{"formula": "L12 Pt3Ti", "xc": "r²SCAN", "volume [Å³ per atom]": 15, "measured": "volume = 14.80 Å³/atom (diffraction)"}
{"formula": "calcium monotelluride (CaTe)", "sg": "P63/mmc, hexagonal", "xc": "GGA-PBE", "volume [Å³ per atom]": 33, "measured": "CaTe (Fm-3m): volume = 31.93 Å³/atom (diffraction)"}
{"formula": "SnZnPAs", "sg": "I212121, orthorhombic", "xc": "GGA-PBEsol", "electron effective mass [electron masses]": 0.03}
{"formula": "SnCuCsN2", "sg": "P-4m2, tetragonal", "xc": "PET-MAD-S 1.6 (machine-learned potential)", "volume [Å³ per atom]": 20}
{"formula": "WMoS4", "sg": "P-6m2", "case": "-1.5% biaxial strain in the (0001) plane", "xc": "optB88-vdW", "electron effective mass [electron masses]": 0.50}
{"formula": "SnCdO2", "sg": "P4mm, tetragonal", "xc": "HSE06@PBE", "theoretical smallest direct gap [eV]": 1.627}
{"formula": "CuAgAs2S2", "sg": "Pmc21, orthorhombic", "xc": "PET-OMAD-S (machine-learned potential)", "shear modulus (Hill average) [GPa]": 19.30, "Young's modulus (Hill average) [GPa]": 52.65}
{"formula": "wurtzite GaAs", "sg": "P63mc", "xc": "HSE", "theoretical smallest direct gap [eV]": 1.379, "measured": "GaAs (F-43m): band gap = 1.4 eV (300 K)"}